Q: What does DFT (PBEsol) give for Cd1 Pb1 Sn1 Te3 (#8) (+4.5% [100] uniaxial strain)?
A: The lattice constant a is 20.15 angstrom, the b-axis length is 4.401 angstrom, the unit-cell parameter c is 8.770 angstrom, the crystal density is 7.248 g/cc, the mean nearest-neighbor separation is 3.022 angstrom and the min. Sn–1NN distance is 3.055 angstrom.

Measurements on unstrained C (graphite α, hexagonal, P63/mmc) find a = 2.461, c = 6.707 Å (293 K). Measurements on unstrained C (hexagonal diamond (lonsdaleite, 2H), P63/mmc) find a density of 3.52 g/cm³ (theoretical density from lattice constants).
Q: What does rev-vdW-DF2 give for graphite (carbon) (#194) ((0001)-plane biaxial strain: -0.8%)?
A: The lattice constant a is 2.446 angstrom, the unit-cell parameter c is 6.628 angstrom, the crystal density is 2.323 g/cc, the mean nearest-neighbor separation is 1.412 angstrom, the min. C–1NN distance is 1.412 angstrom and the first-shell C bond distance (max.) is 1.412 angstrom.

Q: What does PBE+U give for Gd3 Nd1 O16 V4 (#21)?
A: The lattice constant a is 6.441 angstrom, the b-axis length is 10.38 angstrom and the unit-cell parameter c is 10.39 angstrom.

Task: estimate the DFT (PBE) result for zinc germanium nitride (#14) (-1% [100] uniaxial strain).
Answer: lattice constant a 5.499 angstrom, b-axis length 6.473 angstrom, unit-cell parameter c 5.538 angstrom, crystal density 5.596 g/cc, mean nearest-neighbor separation 1.909 angstrom and min. Zn–1NN distance 2.002 angstrom

When SiC (6H, P63mc) at ambient pressure is measured, the density is 3.21 g/cm³.
Q: What does DFT (PBE) give for silicon carbide (#156) (at 3 gigapascals)?
A: The lattice constant a is 3.079 angstrom, the unit-cell parameter c is 12.60 angstrom, the crystal density is 3.218 g/cc, the mean nearest-neighbor separation is 1.886 angstrom, the min. Si–1NN distance is 1.885 angstrom and the first-shell Si bond distance (max.) is 1.894 angstrom.

Measurements on Ge2 Th3 (P4/mbm) find a = 7.97, c = 4.17 Å (tetragonal) and a density of 10.54 g/cm³ (Th3Si2 type, X-ray).
Q: What does r2SCAN meta-GGA give for Ge2 Th3 (#127)?
A: The lattice constant a is 7.997 angstrom, the unit-cell parameter c is 4.165 angstrom, the crystal density is 10.49 g/cc, the mean nearest-neighbor separation is 2.969 angstrom, the min. Th–1NN distance is 3.091 angstrom and the first-shell Th bond distance (max.) is 3.608 angstrom.

In the lab, LaCuOSe (P4/nmm) shows a = 4.066, c = 8.812 Å.
Q: What does DFT (PBE) give for lanthanum copper oxyselenide (#129)?
A: The lattice constant a is 4.074 angstrom, the unit-cell parameter c is 8.854 angstrom, the crystal density is 6.720 g/cc, the mean nearest-neighbor separation is 2.455 angstrom, the min. Se–1NN distance is 2.527 angstrom and the first-shell Se bond distance (max.) is 2.527 angstrom.

Task: estimate the DFT (PBEsol) result for Ag1 In2 Ni1 Pd1 (#156) ((0001)-plane biaxial strain: +0.75%).
Answer: lattice constant a 4.386 angstrom, unit-cell parameter c 5.370 angstrom, crystal density 9.331 g/cc, mean nearest-neighbor separation 2.625 angstrom, min. Pd–1NN distance 2.671 angstrom and first-shell Pd bond distance (max.) 2.908 angstrom

Q: What does r2SCAN meta-GGA give for Hf3 Mo1 N6 Ti2 (#6) ((010)-plane biaxial strain: -0.8%)?
A: The lattice constant a is 5.406 angstrom, the b-axis length is 3.134 angstrom, the unit-cell parameter c is 7.483 angstrom, the crystal density is 10.63 g/cc, the mean nearest-neighbor separation is 2.135 angstrom and the min. N–1NN distance is 2.013 angstrom.

As measured, LiGaTe2 (I-42d) has a = 6.338, c = 11.701 Å (chalcopyrite, 300 K, powder XRD).
Q: What does r2SCAN meta-GGA give for chalcopyrite lithium gallium telluride (#122)?
A: The lattice constant a is 6.366 angstrom, the unit-cell parameter c is 11.85 angstrom, the crystal density is 4.590 g/cc and the mean nearest-neighbor separation is 2.664 angstrom.

Q: What does DFT (PBE) give for Co2 Ge1 Ni2 Si1 (#187) (at 2 gigapascals)?
A: The lattice constant a is 3.951 angstrom, the unit-cell parameter c is 4.972 angstrom, the crystal density is 8.302 g/cc, the mean nearest-neighbor separation is 2.335 angstrom, the min. Co–1NN distance is 2.281 angstrom and the first-shell Co bond distance (max.) is 2.608 angstrom.

Task: estimate the DFT (PBE) result for Ru3Co2Cu (Pm) (-2% uniaxial strain along [010]).
Answer: lattice constant a 4.514 angstrom, b-axis length 2.581 angstrom, unit-cell parameter c 6.454 angstrom, crystal density 10.71 g/cc, mean nearest-neighbor separation 2.528 angstrom and min. Co–1NN distance 2.492 angstrom

Q: What does DFT (PBEsol) give for Cr1 N3 Ti2 (#71)?
A: The lattice constant a is 2.958 angstrom, the b-axis length is 4.177 angstrom, the unit-cell parameter c is 8.781 angstrom, the crystal density is 5.809 g/cc, the mean nearest-neighbor separation is 2.058 angstrom and the min. Cr–1NN distance is 2.063 angstrom.

Q: What does DFT (PBE) give for Mn2 Pd1 Zn1 (#123) (remark: not the ground state)?
A: The lattice constant a is 3.122 angstrom, the unit-cell parameter c is 6.023 angstrom, the crystal density is 7.970 g/cc, the mean nearest-neighbor separation is 2.664 angstrom, the min. Pd–1NN distance is 2.688 angstrom and the first-shell Pd bond distance (max.) is 3.122 angstrom.

When CuZr (Pm-3m) is measured, a = 3.256 Å (reference value quoted for comparison with XRD). When CuZr (amorphous) is measured, the density is 7.404 g/cm³.
Q: What does r2SCAN meta-GGA give for CsCl-type CuZr?
A: The lattice constant a is 3.255 angstrom, the crystal density is 7.453 g/cc, the mean nearest-neighbor separation is 2.819 angstrom, the min. Zr–1NN distance is 2.819 angstrom and the first-shell Zr bond distance (max.) is 2.819 angstrom.

Q: What does DFT (PBEsol) give for Ba1 F8 Sr3 (#166) ((0001)-plane biaxial strain: +0.5%)?
A: The lattice constant a is 4.176 angstrom, the unit-cell parameter c is 40.49 angstrom, the crystal density is 4.497 g/cc, the mean nearest-neighbor separation is 2.497 angstrom, the min. Sr–1NN distance is 2.470 angstrom and the first-shell Sr bond distance (max.) is 2.538 angstrom.